First-principles data

PET-MAD-S 1.6 (machine-learned potential) run on Si2GeSn in P3m1 (remark: without LO-TO splitting) finished: maximum zone-center phonon frequency (no LO-TO splitting) = 447 cm-1
HSE06@PBE run on WMoO₆, two-dimensional structure, both in-plane lattice constants changed by +0.8% (remark: doubtful) finished: ionization energy = 9.40 eV
GW (G0W0@PBE) run on AuAlF₄ in Cmmm, in the AgAlF₄ lattice finished: computed bandgap energy = 2.80 eV
GW (G0W0@LDA) run on Mg₂SeS in P4/mmm finished: computed bandgap energy = 3.45 eV
EAM (force field) run on ZrAl in P4/mmm, +0.8% uniaxial strain along [001] finished: atomic volume = 20.9 Å^3/atom
MACE-MPA-0 (machine-learned potential) run on Li₄Mg₂SiGeO₈ in Pm finished: shear modulus (VRH average) = 46.43 GPa, VRH-averaged elastic modulus E = 118.0 GPa
r2SCAN run on Fe₂Te₃ in P3̄1c finished: net magnetization = 0.59 μB per atom
PBEsol run on MoFe₆Co in P6̄m2 finished: computed bandgap energy = 0.00 eV
GW (G0W0@PBE) run on cubic BAs in F-43m finished: computed bandgap energy = 1.76 eV; vs observed: band gap = 1.82 eV (cubic (zinc blende), single crystal, 300 K, UV-visible absorption)
PBEsol run on Al₅P₄As in Cm finished: atomic volume = 20.9 Å^3/atom
PBEsol run on Ta3NbO10 in Pmm2, -1% biaxial strain in the (100) plane finished: electron band mass = 0.56 m₀
MACE-MPA-0 (machine-learned potential) run on Mn₂CoCuSb₂ in P4̄m2, biaxially strained by -1.5% in the (100) plane finished: ΔE vs. the undeformed cell = 4.154 meV/atom, half-trace of the in-plane stress tensor (compression negative) = -2.599 GPa
PBE run on Mn₂SeTe in P4/mmm (remark: not the ground state; doubtful) finished: ΔE_f = -0.15 eV atom⁻¹
r2SCAN run on ZnSe finished: crystal density = 5.274 g/cm^3, average nearest-neighbor distance = 2.453 Å, unit-cell parameter a = 5.665 Å, ⟨d⟩ from the Zn site to its 4 NNs = 2.453 Å; vs observed: density = 5.26 g/cm³ (theoretical density), a = 5.67 Å (298 K)
PET-OMAD-S (machine-learned potential) run on Hf2SnSiO8 in I-4m2, +2.4% uniaxial strain along [110] finished: atomic volume = 11.9 Å^3/atom
PBEsol run on alpha-Si3N4 in P31c, +3.6% shear strain between [0001] and [1-100] finished: ΔE vs. the undeformed cell = 5.170 meV/atom, shear stress τ = 4.326 GPa